Calculated properties

HSE predicts that Bi₂O₃ (P-43n) has a computed band gap of 1.75 eV. Experiment gives Bi2O3 (α) a band gap of 2.85 eV (indirect).
r2SCANh gives GaInO₅Zn₂ (R3m) a computed band gap of 2.58 eV. In the lab, GaInO5Zn2 (P63/mmc) shows a band gap of 3.23 eV (powder, optical gap).
HSE predicts that SbAsO5 (C2) has a computed band gap of 2.41 eV.
HSE gives NbO₅P (P4/nmm) a computed band gap of 4.99 eV.
G0W0 with spin-orbit coupling predicts that K₇LiO₁₂Pb₈ (R3) has a computed band gap of 2.80 eV.
r²SCAN predicts that kappa-phase BHf₉Re₄ has a computed band gap of 0.00 eV.
HSEsol gives AuBa₂₄In₁₅P₃₂ (P1) a computed band gap of 0.55 eV.
HSE gives H₈N₈Th₇Zr (F-43m) a computed band gap of 2.93 eV.